Calculated properties

* SrCaMg5Ag [Pm]: PET-OMat-S (machine-learned potential) volume 27 Å3/atom
* tetragonal intermetallic BaCuBi [I41md, No. 109], (110) surface, 10.0-Å-thick slab: DFT-r2SCAN IP 3.5 eV
* tetragonal intermetallic TaNbCrFe [P4mm, No. 99], (110) surface, 6.5-Å-thick slab: PBEsol+DMFT long-time d-shell moment in the paramagnet (maximum over sites) 1.655 μB, maximum equal-time d-shell moment 2.552 μB
* YPd6Zn5 [Cmmm]: DFT-PBEsol volume 15 Å3/atom
* monoclinic Y5Se5S2 [C2/m, No. 12], tellurium on the sulfur site, 1 of 6 replaced: r2SCAN+SOC (remark: doubtful: it includes the strain energy of another functional's geometry) substitutional energy 1.7 eV
* TiPt4Ni3Si8 [Pm], Au substituting for Pt (site 2 of 4), 1 in 8: DFT-r2SCAN density of states N(E) averaged over approximately EF ± 0.4 eV 0.392 states/eV per atom
* PtAu3 [Pmm2], Co substituting for Pt, 1 in 8: DFT (LDA) density of states N(E) averaged over approximately EF ± 0.4 eV 0.532 states/eV per atom, spin polarisation near the Fermi level -23.49 %, total spin magnetic moment of the cell 2.044 μB, largest on-site spin moment 1.879 μB
* orthorhombic intermetallic Fe5Ga3 [Cmmm, No. 65]: PET-OMat-S (machine-learned potential) B0 114 GPa
* Ti2Cr2C3 [C2/m]: DFT (LDA) density of states N(E) averaged over approximately EF ± 0.2 eV 0.676 states/eV per atom
* CaCr2Se4 [P2/m], Ti substituting for Cr (site 2 of 2), 1 in 8: PBEsol+DMFT long-time d-shell moment in the paramagnet (maximum over sites) 3.260 μB, maximum equal-time d-shell moment 3.460 μB
* InGaAlAs3 [P3m1], (11-20) surface, 6.2 Å film: DFT-r2SCAN IP 5.4 eV
* trigonal magnesium actinium rhenium oxide MgAcReO6 [P312, No. 149], (11-20) surface, 7.9-Å-thick slab: HSEsol calculated energy gap 2.2 eV
* trigonal sodium lithium beryllium phosphide NaLiBe2P2 [P-3m1, No. 164], (11-20) surface, 5.5-Å-thick slab: HSEsol IP 5.1 eV
* trigonal TaSn4S7Se3 [P3m1, No. 156], neutral tin on the selenium site (site 2 of 3), vs. pure elements, 45 atoms/cell: rev-vdW-DF2 (remark: doubtful: it includes the strain energy of another functional's geometry) formation energy 0.2 eV
* monoclinic intermetallic Ta2TiNb3Pt2 [C2, No. 5]: MS2 volume 17 Å3/atom
* orthorhombic intermetallic Ca3Pd2Au [Cmmm, No. 65], (010) surface, 14.8-Å-thick slab: DFT-PBEsol work function Φ 2.8 eV
* tetragonal zirconium titanium tantalum germanide ZrTi2TaGe2 [P4mm, No. 99], neutral titanium vacancy, vs. pure elements, 24 atoms/cell: PET-OMat-S (machine-learned potential) formation energy 1.6 eV
* monoclinic In6PAs2Sb3 [Cm, No. 8], neutral indium vacancy (site 4 of 6), vs. pure elements, 24 atoms/cell: DFT-PBEsol (remark: doubtful: it relaxed to a cell whose proportions differ from the given one's by over 8%) formation energy 2.8 eV
* rhombohedral strontium stannate (SrSnO3) [R-3c, No. 167], (11-20) surface, 8.6-Å-thick slab: DFT-HSE06 IP 7.1 eV [experimental value: SrSnO3 (Pnma): ionisation energy = 7.923 eV (film, 11 nm, in situ UPS)]
* CsCrP2S7 [C2], As substituting for S (site 1 of 4), 1 in 28: DFT (LDA) (remark: doubtful) total spin magnetic moment of the cell 11 μB, largest on-site spin moment 3.126 μB
* Mg5Au6Ga [C2/m], neutral Ga-on-Mg antisite (next to 8 Au), 24-atom cell: DFT-HSE06 (remark: doubtful) density of states N(E) averaged over approximately EF ± 0.4 eV 0.262 states/eV per atom
* monoclinic Sc2Zr2Se3S3 [Pm, No. 6]: SevenNet-0 (machine-learned potential) volume 24 Å3/atom
* RuSn2 [I4/mcm], Mg substituting for Sn, 1 in 16: PET-OMat-S (machine-learned potential) substitutional energy 0.1 eV
* Ca4LaSe5, (001) film, about 15 Å thick ({100} on the underlying cubic axes), with Zn for the outermost Ca: HSEsol+SOC density of states N(E) averaged over approximately EF ± 0.2 eV 0.117 states/eV per atom
* primitive tetragonal YRh4B4, nitrogen on the boron site, 1 of 16 replaced: rev-vdW-DF2 density of states N(E) averaged over approximately EF ± 0.4 eV 0.391 states/eV per atom
* hexagonal intermetallic Ti4Ir3 [P63/m, No. 176], (0001) surface, 11.0-Å-thick slab: DFT-HSE06 work function Φ 4.3 eV
* tetragonal indium monoxide (InO) [I4/mmm, No. 139]: MACE-MPA-0+D3(BJ) (machine-learned potential) volume 19 Å3/atom
* tetragonal intermetallic Nb5Pt4Cu [P4/mmm, No. 123], (110) surface, 3.9-Å-thick slab: SevenNet-0 (machine-learned potential) surface energy 1.6 J m⁻²
* La8Sn5Te [I-4], neutral Sn vacancy (site 2 of 2), 28-atom cell: HISS density of states N(E) averaged over approximately EF ± 0.4 eV 0.780 states/eV per atom
* tetragonal intermetallic BaCa4Zn [P4/mmm, No. 123], (110) surface, 10.8-Å-thick slab: DFT-HSE06 (remark: doubtful: it includes the strain energy of another functional's geometry) surface energy 0.4 J m⁻²
* tetragonal intermetallic Mg2AuSn [P4/mmm, No. 123], (110) surface, 13.8-Å-thick slab: HSE03+SOC (remark: doubtful: it includes the strain energy of another functional's geometry) surface energy 0.6 J m⁻²
* monoclinic LiScSi2O6 [C2/c, No. 15], (001) surface, 7.5-Å-thick slab: HISS CBM depth below vacuum 2.5 eV